{"compound": "orthorhombic PtSi23O48", "space_group": "No. 65", "method": "r²SCAN0", "volume [Å³ per atom]": 7.8}
{"compound": "half-Heusler TiRhSb", "system": "H interstitial (H_i)", "method": "r²SCAN, against HSE06's band edges", "defect's donor level, below the conduction-band bottom [eV]": 0.52, "defect's acceptor level, above the valence-band top [eV]": 0.97, "defect's deepest level, from the nearer band edge [eV]": 0.52}
{"compound": "tetragonal CoRuAlSi", "space_group": "No. 129", "method": "r2SCAN", "energy above competing phases [meV/atom]": 20, "states at Fermi level [per eV per atom]": 0.19}
{"compound": "BAs3N", "space_group": "P312", "system": "neutral N vacancy", "method": "r2SCAN", "change of the net moment by a vacancy [μB]": 0.00}
{"compound": "tetragonal In2GeTe", "space_group": "No. 115", "method": "r²SCAN+rVV10", "formation energy [eV per atom]": -0.20}
{"compound": "TaN", "space_group": "P63/mmc", "method": "PBEsol", "density [g/cm³]": 15.51, "energy above competing phases [meV/atom]": 93, "states at Fermi level [per eV per atom]": 0.17, "observed": "TaN (hexagonal, P-62m): density = 14.36 g/cm³ (theoretical (X-ray) density)"}
{"compound": "monoclinic Fe2MnGe", "space_group": "No. 11", "system": "H interstitial (H_i)", "method": "r2SCAN", "remark": "in a cell of 16 atoms", "binding energy of one added H atom [eV]": -0.17, "volume that one added H atom takes up [Å³]": 0.0}
{"compound": "orthorhombic HgBe3Te4", "space_group": "No. 31", "method": "HSE06", "calculated least direct gap [eV]": 2.22}
{"compound": "trigonal CuZn2InO4(11-20)", "space_group": "No. 164", "method": "r2SCAN", "surface energy [J/m²]": 1.13}
{"compound": "Ti3Cd2Al", "space_group": "P4mm", "method": "r2SCAN", "remark": "the magnetic order is undecided", "largest atomic moment [μB]": 0.58, "magnetisation [T]": 0.00, "size of the spin polarisation at Fermi level [%]": 0.00}
{"compound": "hexagonal Sr3Ca3RhPd2", "space_group": "No. 174", "method": "r2SCAN", "formation energy [eV per atom]": -0.40}
{"compound": "KTaN2", "space_group": "Pna21", "method": "HSE06", "calculated least direct gap [eV]": 3.59, "observed": "KTaN2 (Pbca): band gap = 2.5 eV (powder, diffuse reflectance)"}
{"compound": "hexagonal ZnAl", "space_group": "No. 187", "method": "r2SCAN", "shear modulus [GPa]": 17, "Young's modulus [GPa]": 47}
{"compound": "monoclinic NaCa3CoO6", "space_group": "No. 5", "method": "r2SCAN", "formation energy [eV per atom]": -2.10}
{"compound": "cubic rhenium sulfide selenide", "space_group": "No. 216", "method": "HSE06 with spin-orbit coupling", "calculated band gap [eV]": 1.03, "observed": "ReSeS (alloy, P-1): optical gap = 1.39 eV (exciton peak in optical absorption)"}
{"compound": "monoclinic AlV(P2O7)2", "space_group": "No. 14", "method": "HSE06", "calculated band gap [eV]": 2.69}
{"compound": "tetragonal Zr3P(211)", "space_group": "No. 86", "method": "r2SCAN", "work function [eV]": 3.79}
{"compound": "PrSiC6", "space_group": "P6/mmm", "method": "r²SCAN+rVV10", "formation energy [eV per atom]": -0.19}
{"compound": "hexagonal K2NaAs", "space_group": "No. 194", "method": "HSE06", "calculated band gap [eV]": 0.72}
{"compound": "hexagonal La3Mg3Ni2Zn", "space_group": "No. 189", "method": "PBEsol", "bulk modulus [GPa]": 57}
{"compound": "monoclinic LuV6S8", "space_group": "No. 13", "method": "HSE06", "calculated least direct gap [eV]": 1.06}
{"compound": "YCo2Si2", "space_group": "I4/mmm", "method": "r²SCAN, Reuss's bound at 300 K", "Reuss bulk modulus at 300 K by r2SCAN [GPa]": 149.5}
{"compound": "orthorhombic Sc2Zr17Cu6Ga3Si25S4", "space_group": "No. 38", "method": "r2SCAN", "density [g/cm³]": 5.37, "energy above competing phases [meV/atom]": 44, "cohesive energy [eV/atom]": 5.46, "states at Fermi level [per eV per atom]": 0.26}
{"compound": "monoclinic Ni26IrPt4AuGe30BSb", "space_group": "No. 6", "method": "r2SCAN", "net magnetic moment [μB per atom]": 0.00}